{"formula": "Tl₂PbBe₂F₈", "sg": "R-3m", "xc": "r2SCAN shifted to the HSE06 gap + SOC", "refractive index at long wavelengths": 1.77, "electronic permittivity": 3.15, "refractive index at 589 nm": 1.81, "birefringence at long wavelengths": 0.018, "birefringence at 589 nm": 0.025, "Abbe number": 31}
{"formula": "C12H11IO", "sg": "P-1", "xc": "r2SCAN+rVV10", "electron density of states mass [m_e]": 2.3, "effective density of conduction states at 300 K [per cm³]": 8.6e+19, "distance to the next conduction band [eV]": 0.29, "hole mass [m_e]": 7.9, "hole density of states mass [m_e]": 11, "effective density of valence states at 300 K [per cm³]": 8.6e+20}
{"formula": "Cr₂AlC (chromium aluminum carbide)", "sg": "R-3m", "xc": "DFT (r2SCAN)", "log moment slope with log volume": 1.46, "hydrostatic bulk modulus [GPa]": 136, "observed": "Cr2AlC (MAX 211): bulk modulus = 166 GPa (anvil cell compression)"}
{"formula": "CdNi₂AsO₆", "sg": "P1", "xc": "hybrid DFT (HSE06)", "sizes of the largest moments within atomic spheres (Ni) [μB]": 1.69}
{"formula": "YPd₅Ga₇", "sg": "Imm2", "xc": "DFT (r2SCAN)", "colour CIELAB (L*)": 78, "colour CIELAB (a*)": 3, "colour CIELAB (b*)": 4, "colour CIELAB (C*)": 5}
{"formula": "ScIn", "sg": "P4/mmm", "xc": "DFT (r2SCAN)", "colour CIELAB (L*)": 75, "colour CIELAB (a*)": -1, "colour CIELAB (b*)": -2, "colour CIELAB (C*)": 2}
{"formula": "La₂ScIr₄Ge₃", "sg": "P-4m2", "xc": "DFT (r2SCAN)", "states at the Fermi level [per eV per atom]": 0.50}
{"formula": "Ca₈Cu₂Ga", "sg": "Cm", "xc": "DFT (r2SCAN)", "volume [Å³ per atom]": 31.4}
{"formula": "Ti₅Sn₃Si", "sg": "P6₃/mcm", "xc": "DFT (r2SCAN)", "states at the Fermi level per eV per atom of its element (Ti 3d)": 1.02, "states at the Fermi level per eV per atom of its element (Sn 5s)": 0.007, "states at the Fermi level per eV per atom of its element (Sn 5p)": 0.10, "states at the Fermi level per eV per atom of its element (Si 3p)": 0.15}
{"formula": "BaCaVF₆", "sg": "P-31c", "xc": "r2SCAN+U", "electron density of states mass [m_e]": 0.35, "effective density of conduction states at 300 K [per cm³]": 5.3e+18, "distance to the next conduction band of its spin [eV]": 1.06, "distance to the conduction bottom of the other spin [eV]": 0.19, "hole density of states mass [m_e]": 42, "effective density of valence states at 300 K [per cm³]": 6.8e+21}
{"formula": "Zr₅CoPt₂", "sg": "Pbam", "xc": "DFT (r2SCAN)", "reflectance (450 nm) [%]": 51, "reflectance (550 nm) [%]": 54, "reflectance (633 nm) [%]": 56, "reflectance (650 nm) [%]": 57}
{"formula": "AgCrF₆", "sg": "P-1", "xc": "r2SCAN+U", "elastic constant (C45) [GPa]": -1.1, "elastic constant (C46) [GPa]": -7.4, "elastic constant (C56) [GPa]": -15.0}
{"formula": "Tl₃Sm₂TbS₆", "sg": "C2/m", "xc": "r2SCAN+rVV10 shifted to the HSE06 gap", "refractive index at long wavelengths": 2.59, "electronic permittivity": 6.72, "refractive index at 589 nm": 2.78, "birefringence at long wavelengths": 0.054, "birefringence at 589 nm": 0.069, "onset of direct absorption at 1 per μm [eV]": 3.06}
{"formula": "La₈Ga₂Sb", "sg": "C2/m", "xc": "DFT (r2SCAN)", "resistivity times mean free path along worst axis [×10⁻¹⁶ Ω m²]": 33.3}
{"formula": "RbSc(SeO₃)₂", "sg": "P6₃mc", "xc": "GW (G₀W₀@r2SCAN)", "theoretical least direct gap [eV]": 7.38, "quasiparticle weight at valence top": 0.78, "quasiparticle weight at conduction bottom": 0.79, "theoretical band gap with spin-orbit coupling [eV]": 7.34, "theoretical least direct gap with spin-orbit coupling [eV]": 7.37, "observed": "optical gap = 4.9 eV (298 K, UV-vis diffuse reflectance)"}
{"formula": "MgTiF₆ (magnesium hexafluorotitanate)", "sg": "R-3", "xc": "DFT (r2SCAN)", "elastic constant (C15) [GPa]": -2.2}
{"formula": "Sr₂CaGa₄", "sg": "Immm", "xc": "DFT (r2SCAN)", "shear modulus [GPa]": 22.5, "Young's modulus [GPa]": 56.1, "Poisson ratio": 0.25, "density [g/cm³]": 4.24, "hydrostatic bulk modulus [GPa]": 36.4, "universal anisotropy index": 0.48}
{"formula": "Sc₃Ir₂Ga", "sg": "P4/mmm", "xc": "DFT (r2SCAN)", "states at Fermi level with spin-orbit coupling [per eV per atom]": 0.37}
{"formula": "Ca₈Sb₅As", "sg": "I-4", "xc": "r2SCAN+rVV10", "field gradient Vzz (As) [×10²¹ V/m²]": 4.41, "field gradient's asymmetry (As)": 0.00, "quadrupole coupling size (As) [MHz]": 33.2, "highest NQR line (As) [MHz]": 16.6}
{"formula": "MoHC2O3Cl6", "sg": "P-1", "xc": "r2SCAN+U+rVV10", "nearest neighbours (H–O) [Å]": 0.99, "nearest neighbours (C–O) [Å]": 1.22, "nearest neighbours (C–C) [Å]": 1.54, "nearest neighbours (Mo–O) [Å]": 1.65, "nearest neighbours (C–Cl) [Å]": 1.76, "nearest neighbours (H–Cl) [Å]": 2.16}
{"formula": "La₂Ag₃ZnAl₄", "sg": "P-4m2", "xc": "DFT (r2SCAN)", "states at the Fermi level per eV per atom of its element (La 5d)": 1.07, "states at the Fermi level per eV per atom of its element (La 4f)": 0.082, "states at the Fermi level per eV per atom of its element (Ag 4d)": 0.077, "states at the Fermi level per eV per atom of its element (Zn 3d)": 0.013, "states at the Fermi level per eV per atom of its element (Al 3p)": 0.47}
{"formula": "Ce₂NpZrN₄", "sg": "P2/m", "xc": "hybrid DFT (HSE06)", "theoretical band gap [eV]": 0.00}
{"formula": "Ba₂ZnThTe₅", "sg": "Cmc2₁", "xc": "r2SCAN+rVV10", "electrons per atom (filled shells, Ba 5p)": 6.0, "band centre from the valence band top (filled shells, Ba 5p) [eV]": -13.03, "electrons per atom (filled shells, Zn 3d)": 10, "band centre from the valence band top (filled shells, Zn 3d) [eV]": -6.76, "electrons per atom (filled shells, Th 6d)": 2.4, "electrons per atom (filled shells, Th 5f)": 0.6}
{"formula": "Gd₃InN", "sg": "Pm-3m", "xc": "DFT (r2SCAN)", "elastic constant (C11) [GPa]": 169, "elastic constant (C12) [GPa]": 45.0, "elastic constant (C44) [GPa]": 58.8}